{"formula": "Cu5Mn", "sg": "P2/m", "case": "(001) slab, thickness t = 12.7 Å", "xc": "LDA (VWN)", "mean density of states in a window of roughly ±0.2 eV centred on EF [states/eV per atom]": 0.477, "spin polarisation in the vicinity of the Fermi level [%]": -27.16, "max. atomic spin moment ms [μ_B]": 3.284}
{"formula": "Ga3InSb4", "sg": "P-43m", "xc": "DFT-LDA", "theoretical occupied-unoccupied gap [eV]": 0.000}
{"formula": "CN2TaW2", "sg": "Amm2", "xc": "DFT (PBE)", "lowest zone-centre optic mode frequency (negative when imaginary) [1/cm]": 176.4}
{"formula": "CdMg3S3Se", "sg": "R3m", "xc": "PET-OMAD-S (machine-learned potential)", "polycrystalline shear modulus in the Voigt-Reuss-Hill approximation [GPa]": 15.38, "Hill-averaged Young's modulus [GPa]": 42.14, "single-crystal elastic constant C11 [GPa]": 79.22, "single-crystal elastic constant C12 [GPa]": 43.70, "single-crystal elastic constant C13 [GPa]": 38.76, "single-crystal elastic constant C33 [GPa]": 84.40}
{"formula": "MgCdCl4", "case": "neutral Cd vacancy in a sheet, 24-atom cell", "xc": "vdW-DF2", "E_vac − E_VBM [eV]": 7.6}
{"formula": "W3Ge2Si4", "sg": "C2/m", "case": "(001) surface, 9.0 Å film", "xc": "DFT (PBE)", "mean density of states in a window of roughly ±0.2 eV centred on EF [states/eV per atom]": 0.506}
{"formula": "S6Sn2Zr", "case": "In atom occupying a Sn lattice site in a sheet, on 1 of 6 sublattice sites", "xc": "DFT (PBE)", "work function φ [eV]": 6.7}
{"formula": "Ca3O4Sr", "sg": "R-3m", "case": "(11-20) slab, thickness t = 8.6 Å", "xc": "DFT (PBEsol)", "mean nearest-neighbor separation [angstrom]": 2.307, "separation of the film's two opposite outermost atomic planes [angstrom]": 7.097, "min. internuclear distance [angstrom]": 2.255}
{"formula": "epsilon-InSe", "xc": "vdW-DF2", "remark": "doubtful: the gap is so narrow that the bands may be inverted", "hole effective mass (harmonic mean over directions) [mₑ]": 0.067, "expt.": "InSe (γ, R3m): hole mass = 0.17 m_e (along c, photoluminescence)"}
{"formula": "Mg3ZnO4", "sg": "R-3m", "case": "(11-20) surface, 6.0 Å film", "xc": "HSE06+D3(BJ)-ATM", "theoretical electronic band gap [eV]": 2.9}
{"formula": "Hf3O8Zr", "sg": "I-42m", "case": "neutral vacancy on the Hf sublattice (site 2 of 2), 48-atom simulation cell", "xc": "PBE0", "theoretical maximum bandgap in the neighbourhood of the Fermi energy [eV]": 3.203, "theoretical occupied-unoccupied gap [eV]": 2.948, "total spin magnetic moment of the cell [μ_B]": 4, "max. atomic spin moment ms [μ_B]": 0.790}
{"formula": "Ge2Pt", "sg": "Pnnm", "case": "(010) slab, thickness t = 6.2 Å", "xc": "DFT-LDA", "mean density of states in a window of roughly ±0.2 eV centred on EF [states/eV per atom]": 0.536}
{"formula": "ilmenite-type O3SnZn", "xc": "DFT (PBE)", "theoretical electronic band gap [eV]": 1.4, "expt.": "band gap = 3.7 eV (powder, optical absorption)"}
{"formula": "HgGeSb2", "sg": "R3m", "case": "S substituting for Sb (next to 3 Ge and 1 Hg), 1 in 14", "xc": "DFT (PBEsol)", "mean density of states in a window of roughly ±0.4 eV centred on EF [states/eV per atom]": 0.349}
{"formula": "MoS4Zr", "sg": "Pmma", "case": "neutral vacancy on the Zr sublattice, 24-atom cell, chemical potentials of the pure elements", "xc": "rSCAN", "remark": "doubtful: it includes the strain energy of another functional's geometry", "energy of formation [eV]": 6.8}
{"formula": "Ge4TaW", "sg": "Cmmm", "case": "(100) slab, thickness t = 4.7 Å", "xc": "MACE-MPA-0 (machine-learned potential)", "E_surf [J/m^2]": 1.2}
{"formula": "AlCuO6Ti2", "sg": "R3", "case": "neutral vacancy on the O sublattice (site 1 of 2), 40-atom simulation cell", "xc": "DFT (PBEsol)", "mean outward NN displacement Δr around the defect [angstrom]": -0.181, "maximum atomic displacement in the host lattice [angstrom]": 0.857}
{"formula": "zinc-blende AlP", "sg": "F-43m", "case": "(110) surface, 7.7 Å film", "xc": "HSE06@PBE", "theoretical smallest direct gap [eV]": 2.552, "expt.": "bulk AlP (F-43m): smallest direct gap = 3.6 eV (298 K, at zone centre)"}
{"formula": "hexagonal close-packed Y", "case": "(0001) slab, thickness t = 13.9 Å", "xc": "WC", "work function φ [eV]": 3.3, "expt.": "Y (P63/mmc): work function = 3.1 eV (photoelectric measurement)"}
{"formula": "N4Zr3", "sg": "I-43d", "case": "neutral vacancy on the N sublattice, 28-atom simulation cell", "xc": "DFT (PBEsol)", "mean outward NN displacement Δr around the defect [angstrom]": 0.003, "maximum atomic displacement in the host lattice [angstrom]": 0.161}
{"formula": "Br6Cs2GePb", "sg": "Fm-3m", "xc": "DFT (PBEsol)", "average volume per atom [Å3/atom]": 36}
{"formula": "Ba3Zr2SnO9", "sg": "Cmmm", "xc": "TPSS", "remark": "doubtful: it includes the strain energy of another functional's geometry", "formation enthalpy [eV atom⁻¹]": -3.0}
{"formula": "PdSe2", "sg": "Pa-3", "case": "(001) slab, thickness t = 9.4 Å", "xc": "r2SCAN meta-GGA", "work function φ [eV]": 5.0, "expt.": "PdSe2 (puckered pentagonal layered, Pbca): work function = 4.88 eV (film, 20 layers, Kelvin probe force microscopy)"}
{"formula": "In2LiRu", "sg": "Fm-3m", "case": "(110) slab, thickness t = 4.5 Å", "xc": "DFT (PBEsol)", "mean nearest-neighbor separation [angstrom]": 2.711, "separation of the film's two opposite outermost atomic planes [angstrom]": 2.616, "min. internuclear distance [angstrom]": 2.650}